Crystal & Space group & Functional & Average volume per atom [Å³ per atom] & experiment \\
\hline
rhombohedral RbPbNb$_3$WO$_{12}$ & No. 160 & r2SCAN & 14 & - \\
rhombohedral SrBeAl(BO$_3$)$_2$F & No. 146 & r2SCAN & 13 & - \\
tetragonal InBi & No. 123 & PBEsol & 29 & InBi (P4/nmm): volume 29.88 Å³/atom (diffraction) \\
trigonal BaSr$_3$Be$_4$Si$_4$ & No. 164 & r2SCAN & 22 & - \\
tetragonal CsCuO & No. 142 & r2SCAN+U & 25 & CsCuO (Ama2): volume 25.60 Å³/atom (diffraction) \\
Cd5GeAs2S4 & P-4m2 & r2SCAN & 25 & - \\
MnP-type NiSi & No. 62 & PBEsol & 12 & volume 12.10 Å³/atom (diffraction) \\
monoclinic Ca$_2$LaTaO$_6$ & No. 4 & r2SCAN & 14 & - \\